DFT results

[r2SCAN] manganese iron boride Mn₂Fe₂₁B₆ [Fm3̄m, no. 225]: volume = 10.5 Å³/atom
[r2SCAN] LaY(BO3)2 [Pmn21]: volume = 11.6 Å³/atom
[r2SCAN] Ta₃CdP₂S₂ [R3̄m, no. 166]: volume = 18.2 Å³/atom
[vdW-DF-cx] lanthanum bismuth sulfide LaBi₇S₁₆ [Cm, no. 8], ISPIN = 1: volume = 23.7 Å³/atom
[r²SCAN+D4] Sb2S3 [R-3m]: volume = 24.5 Å³/atom; vs lab value: Sb2S3 (Pnma): volume 24.37 Å³/atom (diffraction)
[r2SCAN] copper gold aluminum oxide Cu₃AuAl₄O₈ [R3̄m, no. 166]: volume = 10.2 Å³/atom
[r²SCANh] Al32As31I [P-43m]: volume = 22.9 Å³/atom
[HSE06] anatase TiO₂: volume = 11.3 Å³/atom; vs lab value: volume 11.37 Å³/atom (298 K, diffraction)